DFT results

MgZn2Se2Te (Cm), (0 1 0) facet, 4.2 Å film / DFT (r2SCAN) / conduction band minimum below the vacuum level 2.94 eV
In6AlP6Sb (R3m), neutral antimony-on-phosphorus antisite defect (site 6 of 6), 42-atom cell / PBE0 / calculated max. energy gap near EF 0.659 eV / calculated HOMO-LUMO gap 0.659 eV
intermetallic Sc3AuAl2 (P4/mmm) / hybrid DFT (HSE06) / density of electronic states g(E) within roughly 0.4 eV on either side of the Fermi level 0.479 states/eV per atom / isotropic shear modulus μ (Hill approximation) 47.03 GPa / Young's modulus (Voigt–Reuss–Hill average) 120.1 GPa / second-order elastic constant C11 119.2 GPa / second-order elastic constant C12 83.49 GPa / second-order elastic constant C13 68.86 GPa
TiV2Si6 (titanium vanadium silicide) (C222), substitutional chromium impurity at the vanadium site, 1 in 8 / MS-B86bl / density of electronic states g(E) within roughly 0.4 eV on either side of the Fermi level 0.370 states/eV per atom
intermetallic Fe3CoNi, (11-20)-oriented film, about 7 Å thick / hybrid DFT (HSE06) (remark: not the ground state) / calculated bandgap 0.00 eV
Sn4PtS9Se (Cm), 2D sheet, 2 layers / r2SCAN+D3(BJ) / calculated bandgap 1.74 eV
MgZn2F6 (magnesium zinc fluoride) (P-31m), (10-10) facet, 4.4 Å film / r2SCAN+D4 / ionization energy 8.00 eV
intermetallic HfTi3Cu2 (P4mm), neutral copper vacancy (13-fold site), 24-atom cell, from the pure elements / PET-OMat-S (machine-learned potential) / E_f 1.41 eV
intermetallic Co6PdNi (P3m1), substitutional copper impurity at the cobalt site (site 5 of 6), 4.17% Cu / HSE12s (remark: doubtful: the cells may be in different spin or electronic states, so their differences needn't come from the stated change) / density of electronic states g(E) within roughly 0.4 eV on either side of the Fermi level 0.237 states/eV per atom / spin polarisation near the Fermi level -14.68 % / net spin magnetic moment per cell 53.69 μB / maximum local spin moment 2.428 μB
TaNiSi (tantalum nickel silicide) (P-62m), (10-10) facet, 21.2 Å film / BEEF-vdW / WF 4.14 eV
Ir2MnTe6 (C2/m), (010) surface, 5.9 Å film / PBEsol+DMFT / max. long-lived d moment (PM state) 3.914 μB / max. d-shell μ_inst 4.009 μB
intermetallic Mg3Ga (Pm-3m), (3 1 1) facet, 11.7 Å film / optB86b-vdW (remark: doubtful: it includes the strain energy of another functional's geometry) / surface formation energy 0.84 J/m²
Ga5N3P2 (R3m), neutral Ga vacancy (site 2 of 5), 30-atom cell, from the pure elements / mBEEF (remark: doubtful: it includes the strain energy of another functional's geometry) / E_f 5.08 eV
anti-CdI2-type Ta2C, substitutional germanium impurity at the tantalum site, 1 in 18 / DFT (LDA) (remark: doubtful: it includes the strain energy of another functional's geometry) / substitution energy 3.14 eV
intermetallic MgTiFe4 (F-43m), neutral titanium-on-magnesium antisite defect, 24-atom cell / PBEsol+DMFT / max. long-lived d moment (PM state) 1.152 μB / max. d-shell μ_inst 2.086 μB
Sn2SiGe2 (P1), neutral Sn interstitial, 30-atom cell / hybrid DFT (HSE06) / density of electronic states g(E) within roughly 0.4 eV on either side of the Fermi level 0.121 states/eV per atom
intermetallic Hf2NiCu3Al2 (P3m1), substitutional zirconium impurity at the hafnium site (14-fold site), 1 in 8 / vdW-DF3-opt2 / substitution energy -0.07 eV
Sr2SeBr2 (R-3m) / r2SCAN+D3(BJ) / calculated bandgap 3.89 eV
VW2GeSi5 (I4mm), neutral germanium-on-silicon antisite defect (site 3 of 5), 36-atom cell / DFT (r2SCAN) / mean outward relaxation of the nearest neighbours around the defect 0.024 Å / largest atomic shift in the host crystal 0.028 Å
Sr2Zn2Sb2O (P6_3/mmc), neutral oxygen vacancy, 42-atom cell, from the pure elements / hybrid DFT (HSE06) (remark: doubtful: it includes the strain energy of another functional's geometry) / E_f 3.85 eV
intermetallic Y8GaAl2 (P-1), neutral interstitial gallium, 33-atom cell, from the pure elements / rev-vdW-DF2 (remark: doubtful: it includes the strain energy of another functional's geometry) / E_f -0.67 eV
Ba3BiO (barium bismuth oxide) (Pm-3m), substitutional germanium impurity at the bismuth site, 1 in 8 / DFT (r2SCAN) (remark: doubtful) / density of electronic states g(E) within roughly 0.4 eV on either side of the Fermi level 0.568 states/eV per atom
Ni9Si2Sb (P4/mmm) / mBEEF (remark: doubtful: it includes the strain energy of another functional's geometry) / formation enthalpy -0.35 eV per atom
ThOsSi3 (thorium osmium silicide) (I4mm), neutral osmium vacancy, 25-atom cell, from the pure elements / hybrid DFT (HSE06) (remark: doubtful: it includes the strain energy of another functional's geometry) / E_f 3.41 eV
Sn3Te2S2 (P-1) / DFT (r2SCAN) / density of electronic states g(E) within roughly 0.4 eV on either side of the Fermi level 0.347 states/eV per atom
Mg2Hg4Se5S (P1) / DFT (PBEsol) / isotropic shear modulus μ (Hill approximation) 14.20 GPa / Young's modulus (Voigt–Reuss–Hill average) 38.98 GPa / highest zone-center phonon frequency of the computed cell 315.2 cm^-1 / mixing energy relative to MgHg2S3 and MgHg2Se3 in the Cm structure 3.822 meV atom⁻¹ / Poisson's ratio (Hill) 0.372 / isotropic aggregate VP 3.283 km s⁻¹
MgZn2O3 (magnesium zinc oxide) (P3m1), substitutional gallium impurity at the zinc site (site 4 of 4), 1 in 16 / hybrid DFT (HSE06) / calculated max. energy gap near EF 2.103 eV / calculated HOMO-LUMO gap 0.000 eV; vs measured: MgZn2O3 (alloy, P63mc): band gap 3.99 eV (film, optical transmission)
Pb4CdS5 (Immm), neutral Pb-on-S antisite (site 1 of 3), 30-atom cell, from the pure elements / MACE-MPA-0 (machine-learned potential) / E_f 2.63 eV
Rb2ZnAsH (P2_1/m) / hybrid DFT (HSE06) / calculated bandgap 2.23 eV
SiSe2 (C2/m), Sn substituting for Se, 1 in 24 / HSE06+D3 / a 5.567 Å / b 11.05 Å / c 5.881 Å / average of the 2 shortest interatomic distances from the doping site 2.678 Å / change in cell volume per atom -0.001 %
TaWO4 (tantalum tungsten oxide) (Cm), 2D sheet, 1 layer / DFT (r2SCAN) / WF 7.31 eV
As2Se3 (P-3m1), 2D sheet, 1 layer / MS1 / hole effective mass (harmonic mean over directions) 0.485 mₑ